DFT results

formula  symmetry  case  experiment  theory  volume [Å³ per atom]
Li₈Pd₅H₇  #107  spin-unpolarized  -  r²SCAN  10.1
Si2N3H  Cmc21  -  -  r2SCAN+rVV10  9.9
HfZn  #221  -  -  r²SCAN  17.6
CaBeO₂  #152  -  -  r²SCAN  10.5
KLi₂Bi  #225  -  -  HSE06+D3  22.0
hexagonal SrNiO3  P63/mmc  -  -  r2SCAN+U  11.9
cubic Laves phase HfW₂  -  -  volume = 18.23 Å³/atom (diffraction)  r²SCAN  18.2
NaYS₂  #166  -  volume = 22.49 Å³/atom (302 K, diffraction)  r2SCAN+rVV10  22.3
Ba2PtAg  P21/m  -  -  r²SCAN  33.0
LaAcAl6  P-6m2  -  -  r²SCAN  23.5
TlBiCl₆  #12  -  -  optB88-vdW  29.3
LaCu₂  #191  -  volume = 20.81 Å³/atom (diffraction)  PBE  21.0
La₂Ir₂Ga  #64  -  -  r²SCAN  22.2
Cu3Au-type TiPt₃  -  -  volume = 14.80 Å³/atom (diffraction)  r²SCAN  15.1
AcAuH₂  #225  -  -  r2SCAN+rVV10  16.1
ThN₂H₂  #14  -  -  r2SCAN+rVV10  11.1